Calculated properties

YHfZr2N (P4/mmm), same cell size and shape as ScHfZr2N / PBEsol / resistivity times mean free path, ρλ (along c): 11.11 10⁻¹⁶ Ω m²
MgHg2Se3 (P6_3mc) / r²SCAN (remark: doubtful: the gap is so narrow that the bands may be inverted) / hole mass (harmonic mean over directions): 0.084 m_e
V4Mn2Ir5Ru (I4/mmm) / HISS (remark: doubtful) / volume: 14.2 Å³ per atom
TaNb6Pd (Pm-3) / r²SCAN+SOC / density of states within about 0.2 eV of the Fermi level: 1.321 states/eV per atom
In2Ga2P3Bi (R3m) / PBEsol / elastic constant C33: 116.8 GPa / elastic constant C44: 26.67 GPa / Poisson's ratio (Hill average): 0.290 / longitudinal speed of sound in a polycrystal: 4.289 km/s / transverse speed of sound in a polycrystal: 2.332 km/s / elastic Debye temperature: 263.1 K
KAgTiF6 (P312) / LDA (remark: doubtful) / mean electron mass: 4.03 electron masses
LaZnGe (P4/nmm) / r²SCAN / energy of formation: -0.43 eV per atom
ordered Ba0.75Ca0.25Se (P4/mmm) / LDA (remark: doubtful: it includes the strain energy of another functional's geometry) / energy of formation: -2.02 eV per atom
B3NP2 (Imm2), -1.5% strain applied along the [010] axis / r²SCAN / energy relative to the unstrained cell: 3.603 meV/atom / uniaxial stress, positive in tension: -7.869 GPa
SeO2 (Fdd2) / PBEsol / volume: 13.9 Å³ per atom [experiment: SeO2 (P42/mbc): volume 14.58 Å³/atom (139 K, diffraction)]
Hg3Zn3S4Te2 (Cm) / LDA (remark: doubtful: it includes the strain energy of another functional's geometry) / energy of formation: -0.40 eV per atom
Rb3YI6 (R-3) / HSE06 (remark: doubtful) / hole mass (harmonic mean over directions): 1.030 m_e
Ti3Pb (P6_3/mmc) / GAM / calculated band gap: 0.00 eV
Nb4Au (C2/m) / HSE06 / calculated band gap: 0.00 eV
BaCaIrAgN (Imma), biaxial ε∥ = +0.5%, (001) plane / HSE06 / density of states within about 0.2 eV of the Fermi level: 0.370 states/eV per atom / energy relative to the unstrained cell: 0.716 meV/atom / mean in-plane stress, positive in tension: 1.007 GPa
MoN2 (P6_3/mmc), -1.2% strain applied along the [11-20] axis / DD-RSH-CAM / calculated smallest direct gap: 1.516 eV